1. chalcopyrite AgAlSe₂ (space group I-42d, No. 122): RPBE mean atomic volume 26.3 Å3/atom; vs lab value: volume = 23.83 Å³/atom (diffraction)
2. K2NiF4-type O₄RuSr₂: r²SCAN+D3 mean atomic volume 13.6 Å3/atom; vs lab value: volume = 13.60 Å³/atom (diffraction)
3. CoPS₃ (space group C2/m, No. 12): BLYP (remark: it relaxed far from the starting structure) mean atomic volume 38.9 Å3/atom
4. defect chalcopyrite Ga₂S₄Zn: revPBE mean atomic volume 22.4 Å3/atom